Task: estimate the r²SCAN result for orthorhombic ThKP3O10 (No. 19).
Answer: low-frequency dielectric constant 10

Task: estimate the DD-RSH-CAM with spin-orbit coupling result for monoclinic sodium stannite (No. 15).
Answer: computed E_g 3.6 eV

Q: What does r²SCAN give for tetragonal BaLi6 (No. 123)?
A: The heat of formation is 0.0 eV/atom.

Task: estimate the HSE result for tetragonal CdBaSb2 (No. 139).
Answer: computed E_g 0.0 eV

Task: estimate the r²SCAN result for tetragonal KTeOF3 (No. 86).
Answer: heat of formation -2.3 eV/atom

Task: estimate the r²SCAN result for tetragonal CuTi4Ge (No. 97).
Answer: volumetric mass density 5.68 g/cc, crystal binding energy relative to isolated atoms 4.73 eV/atom and density of states at the Fermi level 0.885 per eV per atom

Task: estimate the r2SCAN+D4 result for chalcostibite-type copper antimony diselenide.
Answer: mean atomic volume 24 A^3/atom

Task: estimate the the learned potential PET-MAD, at its own relaxed structure and not DFT's result for PaOs2P2 (P-3m1).
Answer: V_0 (MLIP-relaxed structure) 17.29 A^3/atom, E_f (MLIP energies, MLIP-relaxed geometries) -0.767 eV/atom and ML-potential decomposition energy (negative if stable, all structures relaxed with the same potential) 118 meV atom⁻¹

Task: estimate the r²SCAN result for tetragonal ZrCuBaRbO4 (No. 129).
Answer: volumetric mass density 5.31 g/cc, energy relative to the most stable decomposition products 71 meV atom⁻¹ and crystal binding energy relative to isolated atoms 5.54 eV/atom

Task: estimate the HSE result for trigonal calcium metaniobate (No. 147) (remark: without LO-TO splitting).
Answer: highest phonon wavenumber at q = 0 (without LO–TO splitting) 797 1/cm
Measurements on CaNb2O6 (Pbcn) find a highest zone-centre phonon of 904 cm⁻¹ (powder, FT-Raman at room temperature).

Task: estimate the r²SCAN result for Y2MgZn2 (P4/mbm).
Answer: magnetization M 0.0 μB/atom

Task: estimate the r2SCAN+rVV10 result for triclinic Nb2KCl11 (No. 2).
Answer: mean atomic volume 26 A^3/atom

Q: What does phonons alone in r2SCAN, at 300 K give for NaCl-type thorium nitride?
A: The electron MFP at 300 K is 4.6 nm.

Task: estimate the r²SCAN result for hexagonal AcC6 (No. 191).
Answer: magnetization M 0.0 μB/atom

Q: What does r²SCAN give for tetragonal CsBrF2 (No. 123)?
A: The heat of formation is -1.9 eV/atom.

Task: estimate the a learned potential, harmonic, on a structure that the potential relaxed and DFT didn't result for tetragonal TaSrKO4 (No. 107).
Answer: frequency of the softest zone-centre optic mode with a machine-learning interatomic potential (negative when imaginary) 85 1/cm, ML-potential frequency of the top Gamma-point phonon excluding the LO shift 710 1/cm, lowest cell-doubling zone-boundary phonon frequency (MLIP, imaginary modes shown as negative) 39 1/cm, most negative phonon frequency (MLIP, 0 if no imaginary modes) 0 1/cm, highest phonon frequency from a machine-learned interatomic potential 928 1/cm and average phonon frequency from a machine-learning interatomic potential 297 1/cm

Task: estimate the r2SCAN+rVV10 result for HgPt4S5 (C2/c).
Answer: magnetization M 0.0 μB/atom

Q: What does r2SCAN+rVV10 give for monoclinic In2TeSe2 (No. 8)?
A: The magnetization M is 0.0 μB/atom.

Task: estimate the r2SCAN, of the electrons alone, at long wavelengths result for hexagonal CuNaTe (No. 194).
Answer: refractive index anisotropy (Δn) 0.693 and real part of the refractive index 2.766

Q: What does r²SCAN give for orthorhombic Sn3Tl2Sr (No. 65)?
A: The heat of formation is -0.2 eV/atom.

Task: estimate the r2SCAN+rVV10 result for Li2ZnO2 (P42/nmc).
Answer: mean atomic volume 9 A^3/atom

Task: estimate the r2SCAN+rVV10, for the best-conducting or the mean polarisation result for orthorhombic InBN (No. 29).
Answer: first plasmon energy E_p (best-conducting or mean polarisation) 4.86 eV

Task: estimate the r²SCAN result for hexagonal scandium monoselenide (No. 187).
Answer: maximum local magnetic moment 0.46 μ_B, μ_0M 0.25 T, abs(P(E_F)) 18 % and energy by which FM order is favored over the best competing order 41.7 meV per magnetic atom

Task: estimate the r²SCAN result for tetragonal Bi2CaLi2 (No. 139) (wavelength: 633, thickness: 10).
Answer: minimum principal-axis plasma energy ħω_p,min 0.62 eV, width of the transparency window above the lowest plasmon 0.00 eV, optical reflectivity at a wavelength of 633 nm 36 %, plasmonic quality factor −ε_1/ε_2 at 633 nm 0.00, lightness L* 58 and CIELAB a* 9